Calculated properties

When KMgSnSbO₆ [P-3] is calculated with r2SCAN+rVV10, the calculated least direct gap is 3.34 eV.
We ran HSE on Cs2AgYF6 [Fm-3m] and found that its calculated least direct gap is 5.56 eV.
We ran r2SCAN+U+rVV10 on FeReO₅ [Cc] and found that its calculated least direct gap is 2.54 eV.
We ran HSE on Nd₁₆O₂₅ [R3] (remark: 4f levels left out) and found that its calculated least direct gap is 0.71 eV.
We ran HSE on Dy3Sc2Ga3O12 [P1] (remark: 4f levels left out) and found that its calculated least direct gap is 6.18 eV and its calculated band gap with spin-orbit coupling is 6.17 eV.
When CsTa3O6 [P63/mcm] is calculated with r²SCAN, the calculated least direct gap is 0.57 eV and the calculated band gap with spin-orbit coupling is 0.35 eV.
We ran HSE on Cs₃BaSrBiO₆ [C2] and found that its calculated least direct gap is 2.93 eV and its calculated band gap with spin-orbit coupling is 2.96 eV.
We ran HSE on HgOS [Ama2] and found that its calculated least direct gap is 3.00 eV.
We ran r²SCAN on LiCu5P2S8 [Pm] and found that its calculated least direct gap is 1.55 eV.
We ran HSE on NaTlIn₂Se₄ [R-3m] and found that its calculated least direct gap is 1.74 eV and its calculated band gap with spin-orbit coupling is 1.01 eV.
We ran HSE on Ca2Al2O5 [Pmna] and found that its calculated least direct gap is 2.62 eV.
We ran r²SCAN on Cs5Mo4AsO16 [P-1] and found that its calculated least direct gap is 3.79 eV.
When SmZnAsO [R-3m] is calculated with HSEsol (remark: 4f levels left out), the calculated least direct gap is 1.63 eV and the calculated band gap with spin-orbit coupling is 1.34 eV. As measured, SmZnAsO (P4/nmm) has a band gap of 1.9 eV (optical).
When Sr₃Ca₂As₃ [P6₃/mcm] is calculated with r2SCANh, the calculated least direct gap is 0.62 eV, the density is 4.01 g/cm³ and the energy above competing phases is 34 meV/atom.
When Er₂ZnSe₄ [R-3m] is calculated with HSE (remark: 4f levels left out), the calculated least direct gap is 2.01 eV and the calculated band gap with spin-orbit coupling is 1.84 eV.
We ran HSE on Si4O5(PO4)2 [P1] and found that its calculated least direct gap is 7.33 eV.
We ran HSE on BaAl2Se4 [I-4] and found that its calculated least direct gap is 3.95 eV and its calculated band gap with spin-orbit coupling is 3.83 eV.
We ran r²SCAN on Na₃InO₃ [Pnma] and found that its calculated least direct gap is 1.58 eV.
When C12A7 [P1] is calculated with HSE, the calculated least direct gap is 4.26 eV. In the lab, Ca12Al14O33 (I-43d) shows an optical gap of 5.0 eV (approximate value, undoped insulating).
When MgAlSbTe [Pca2₁] is calculated with HSE, the calculated least direct gap is 2.60 eV.
When Si₃AsN₃ [P6₃mc] is calculated with HSE, the calculated least direct gap is 3.59 eV, the calculated band gap with spin-orbit coupling is 2.92 eV, the density is 3.58 g/cm³ and the energy above competing phases is 283 meV/atom.
When tellurobismuthite (bismuth telluride) is calculated with HSE, the calculated least direct gap is 0.86 eV. When it is measured, the smallest direct gap is 0.18 eV.
When GdSnI₈O₂₃F [P1] is calculated with HSE, the calculated least direct gap is 3.93 eV.
When enargite-type copper thiophosphate is calculated with HSE, the calculated least direct gap is 2.52 eV, the density is 4.13 g/cm³ and the energy above competing phases is -92 meV/atom.